{"compound": "InSe", "system": "isolated sheet", "method": "RPBE", "theoretical Eg [eV]": 1.3}
{"compound": "BAlAsSb", "space_group": "R3m, no. 160", "method": "GW (G0W0@PBE)", "theoretical Eg [eV]": 1.2}
{"compound": "HfN", "space_group": "P-6m2", "lab value": "HfN (Fm-3m): formation enthalpy -369.2 kJ/mol (298.15 K)", "method": "PET-OMAD-S (machine-learned potential)", "ΔEf [eV per atom]": -1.6}
{"compound": "Sn2GeSiO8", "space_group": "P2/m", "system": "-2% biaxial strain in the (001) plane", "method": "PBEsol", "maximum distance from Ge to its first-shell neighbors [Å]": 1.906, "εzz (z normal to the (001) plane) [%]": 2.378}
{"compound": "TaNbN2", "space_group": "Pm, no. 6", "method": "rev-vdW-DF2", "density of states within about 0.4 eV of the Fermi energy [states/eV per atom]": 0.136}
{"compound": "L12 NbRu3", "space_group": "Pm-3m", "system": "at 7.5 GPa", "method": "LDA", "density of states within about 0.2 eV of the Fermi energy [states/eV per atom]": 1.041, "mean magnitude of the group velocity on the Fermi surface [10⁵ m/s]": 5.191, "arithmetic mean of the Voigt and Reuss shear moduli [GPa]": 157.4, "Hill Young's modulus EH [GPa]": 410.7, "C11 [GPa]": 488.5, "C12 [GPa]": 279.9}
{"compound": "Nb2Co2CuAg", "space_group": "Pmma, no. 51", "method": "r2SCAN+rVV10", "total magnetic moment per atom [μB/atom]": 0.7}
{"compound": "AgCuAl2", "space_group": "R3m, no. 160", "method": "PBEsol", "density of states within about 0.2 eV of the Fermi energy [states/eV per atom]": 0.299}
{"compound": "SrSc2Si2", "space_group": "P4mm, no. 99", "method": "RPBE", "remark": "doubtful: it includes the strain energy of another functional's geometry", "ΔEf [eV per atom]": -0.3}
{"compound": "Hf2S3Se", "space_group": "P-3m1, no. 164", "method": "MACE-MPA-0+D3(BJ) (machine-learned potential)", "ΔEf [eV per atom]": -1.6}
{"compound": "NiAl", "space_group": "R-3m, no. 166", "system": "uniaxial strain ε = +1.6% along [1-100]", "method": "LAK", "density of states within about 0.2 eV of the Fermi energy [states/eV per atom]": 0.377, "mean magnitude of the group velocity on the Fermi surface [10⁵ m/s]": 6.607}
{"compound": "HfS2", "system": "sheet", "method": "PW91", "effective mass of electrons [m_e]": 0.44}
{"compound": "LiH", "space_group": "Fm-3m", "system": "-1.5% uniaxial strain along [110]", "lab value": "unstrained LiH (Fm-3m): volume 8.45 Å³/atom (diffraction)", "method": "PBE+D3(BJ)", "volume [Å³/atom]": 7}
{"compound": "TiPtAl2", "space_group": "Fm-3m, no. 225", "system": "in the TiNiAl2 lattice", "method": "PBE", "Debye temperature (elastic) [K]": 408.3}
{"compound": "PtNi3Si8", "space_group": "Cmmm, no. 65", "method": "rev-vdW-DF2", "remark": "doubtful: it includes the strain energy of another functional's geometry", "ΔEf [eV per atom]": -0.3}
{"compound": "LiCaBi", "space_group": "F-43m, no. 216", "method": "MACE-MPA-0 (machine-learned potential)", "arithmetic mean of the Voigt and Reuss shear moduli [GPa]": 13.64, "Hill Young's modulus EH [GPa]": 35.54, "C11 [GPa]": 48.64, "C12 [GPa]": 20.69, "C44 [GPa]": 13.43, "Poisson's ratio (Voigt–Reuss–Hill average)": 0.303}
{"compound": "VCu2Ge", "space_group": "P4/mmm", "method": "SevenNet-l3i5 (machine-learned potential)", "arithmetic mean of the Voigt and Reuss shear moduli [GPa]": 38.89, "Hill Young's modulus EH [GPa]": 107.7, "C11 [GPa]": 190.5, "C12 [GPa]": 167.4, "C13 [GPa]": 128.3, "C33 [GPa]": 186.4}
{"compound": "Bi2TiAlO6", "space_group": "I4/m, no. 87", "method": "rSCAN", "theoretical Eg [eV]": 0.0}
{"compound": "Sr4RhNbO8", "space_group": "C2/m, no. 12", "method": "MACE-MPA-0 (machine-learned potential)", "remark": "without LO-TO splitting", "highest Γ-point phonon frequency [cm⁻¹]": 735}
{"compound": "MnFe3", "space_group": "P4/mmm, no. 123", "system": "under biaxial strain of +1% in the (100) plane", "method": "PBEsol", "total magnetic moment per atom [μB/atom]": 1.8}
{"compound": "In3Ga4P2As5", "space_group": "R3m, no. 160", "method": "PBEsol", "ΔEf [eV per atom]": -0.2}
{"compound": "WMoO4", "space_group": "P-6m2", "method": "PBE+D3(BJ)", "remark": "doubtful", "static dielectric constant κ": 11}
{"compound": "MnFe4Co3", "space_group": "Pm", "system": "-1.5% uniaxial strain along [001], other dimensions held", "method": "MEAM (force field)", "strain-induced change in total energy [meV atom⁻¹]": -1.975, "uniaxial stress (tension positive) [GPa]": -4.576}
{"compound": "NaSnVO4", "space_group": "Pmc2_1, no. 26", "method": "PBE+U", "ΔEf [eV per atom]": -2.2}
{"compound": "Li2P3", "space_group": "C2/m, no. 12", "system": "at p = 6 GPa", "method": "PBE+D3(BJ)", "lattice constant a [Å]": 5.642, "b [Å]": 14.82, "lattice parameter c [Å]": 4.187, "crystal density [g/cm^3]": 2.212, "average nearest-neighbour interatomic distance [Å]": 2.201, "smallest first-neighbour distance of lithium [Å]": 2.236}
{"compound": "WMo3S8", "space_group": "Pmm2, no. 25", "system": "(010) biaxial strain, ε∥ = +2%, ε⊥ = 0", "method": "PBE+D3(BJ)", "theoretical Eg [eV]": 0.7}
{"compound": "CuBiOTe", "space_group": "P4/nmm", "method": "PBEsol", "volume [Å³/atom]": 19}
{"compound": "ZrMoSe2Te2", "system": "isolated sheet, in the ZrVSe2Te2 lattice", "method": "PBEsol", "theoretical Eg [eV]": 0.0}
{"compound": "LaScAl2O6", "space_group": "P-3m1, no. 164", "method": "PBEsol", "lowest zone-centre optic mode frequency (negative when imaginary) [cm⁻¹]": 106.7}
{"compound": "SnSb2Te4", "system": "sheet, +1.5% biaxial strain in its plane", "method": "r2SCAN", "average nearest-neighbour interatomic distance [Å]": 3.082, "height difference Δz between the highest and lowest atoms [Å]": 10.94, "smallest first-neighbour distance of antimony [Å]": 3.021, "maximum distance from Sb to its first-shell neighbors [Å]": 3.217}
{"compound": "wurtzite AlSb", "space_group": "P6_3mc, no. 186", "lab value": "AlSb (zincblende, F-43m): formation enthalpy -50.4 kJ/mol (298.15 K)", "method": "r2SCAN", "ΔEf [eV per atom]": -0.3}
{"compound": "Li5TiNAs2", "space_group": "P4/mmm, no. 123", "method": "MACE-MPA-0 (machine-learned potential)", "ΔEf [eV per atom]": -0.7}